{"compound": "sodium disilicate (Na2Si2O5)", "space_group": "Aem2", "method": "r²SCAN", "incompressibility [GPa]": 59}
{"compound": "PtTi15O32", "space_group": "I-4m2", "method": "r2SCAN+U", "heat of formation [eV atom⁻¹]": -3.12}
{"compound": "PdPtCdSn", "space_group": "Cmcm", "method": "GGA-PBEsol", "D_calc [g/cm³]": 12.48, "formation energy with respect to competing phases [meV/atom]": 62, "density of states at the Fermi level [per eV per atom]": 0.30}
{"compound": "PbBiHf4N3", "space_group": "P3m1", "method": "r²SCAN", "total magnetic moment per atom [μB per atom]": 0.00}
{"compound": "full-Heusler Co2HfSi", "method": "r²SCAN", "D_calc [g/cm³]": 10.43, "formation energy with respect to competing phases [meV/atom]": 62, "cohesion energy [eV atom⁻¹]": 5.71, "density of states at the Fermi level [per eV per atom]": 0.17}
{"compound": "Pt3AgSn6", "space_group": "I4/mmm", "method": "r²SCAN", "D_calc [g/cm³]": 10.77, "formation energy with respect to competing phases [meV/atom]": 112, "cohesion energy [eV atom⁻¹]": 4.23, "density of states at the Fermi level [per eV per atom]": 0.33}
{"compound": "TiTaMo(010) surface", "space_group": "Cm", "method": "r²SCAN", "work function Φ [eV]": 4.63}
{"compound": "Sc2VO4(PO4)", "space_group": "I-4m2", "method": "r²SCAN", "incompressibility [GPa]": 165}
{"compound": "Cs2AsTe3", "space_group": "P21/c", "method": "r2SCAN+rVV10", "calculated minimum direct band gap [eV]": 1.12}
{"compound": "Hg3Te2Se", "space_group": "Imm2", "method": "r2SCAN+rVV10", "cell volume per atom [Å3/atom]": 32.7}
{"compound": "Cs2Rb6K6Si4Te3F24", "space_group": "R-3m", "method": "r²SCAN", "cell volume per atom [Å3/atom]": 22.7}
{"compound": "Re2GaAl", "space_group": "P4mm", "method": "r²SCAN", "D_calc [g/cm³]": 13.78, "formation energy with respect to competing phases [meV/atom]": 44, "cohesion energy [eV atom⁻¹]": 5.60, "density of states at the Fermi level [per eV per atom]": 0.16}
{"compound": "Sn(SO4)F2(103) surface", "space_group": "P21/c", "method": "HSE06, as a correction to r2SCAN", "ionization potential from the HSE06 hybrid functional [eV]": 10.21, "electron affinity χ calculated with HSE06 [eV]": 5.51}
{"compound": "Ni2PtIn2Ga4", "space_group": "P-3m1", "method": "r²SCAN", "incompressibility [GPa]": 101}
{"compound": "Lu2PtGe6", "space_group": "C2/m", "method": "r²SCAN", "total magnetic moment per atom [μB per atom]": 0.00}
{"compound": "HgBeTe2", "space_group": "P-4m2", "method": "r²SCAN", "D_calc [g/cm³]": 6.76, "formation energy with respect to competing phases [meV/atom]": 57, "cohesion energy [eV atom⁻¹]": 2.48}
{"compound": "Mg8Zn3GaSe12", "space_group": "Cm", "method": "HSEsol", "calculated band-gap energy [eV]": 1.01}
{"compound": "Sc5Ge2N4", "space_group": "Cm", "method": "a learned potential, on a structure that the potential relaxed and DFT didn't", "MLIP-relaxed volume (no DFT relaxation) [Å3/atom]": 13.87, "MLFF formation energy E_form of the MLFF-optimised structure without DFT re-optimisation [eV atom⁻¹]": -1.451, "ML-potential decomposition energy (negative if stable, structure relaxed by the potential and not by DFT) [meV/atom]": 249}
{"compound": "titanium dioxide (TiO2)", "space_group": "Pc", "method": "r²SCAN", "total magnetic moment per atom [μB per atom]": 0.00}
{"compound": "Ge2Ir4O3", "space_group": "R-3m", "method": "r²SCAN", "D_calc [g/cm³]": 10.91, "formation energy with respect to competing phases [meV/atom]": 423, "cohesion energy [eV atom⁻¹]": 5.50, "density of states at the Fermi level [per eV per atom]": 0.51}
{"compound": "HfTi4C4N", "space_group": "R-3m", "method": "r²SCAN", "D_calc [g/cm³]": 6.84, "formation energy with respect to competing phases [meV/atom]": 46, "cohesion energy [eV atom⁻¹]": 7.21, "density of states at the Fermi level [per eV per atom]": 0.20}
{"compound": "TiRe2B4", "space_group": "Immm", "method": "r²SCAN", "cell volume per atom [Å3/atom]": 9.3}
{"compound": "gallium oxide (Ga2O3)", "space_group": "C2/c", "experiment": "Ga2O3 (C2/m): volume = 10.44 Å³/atom (273 K, diffraction)", "method": "HSE", "cell volume per atom [Å3/atom]": 10.4}
{"compound": "SrPbTe2", "space_group": "P4/mmm", "method": "HSE", "calculated minimum direct band gap [eV]": 1.54, "calculated fundamental gap including spin–orbit effects [eV]": 0.52}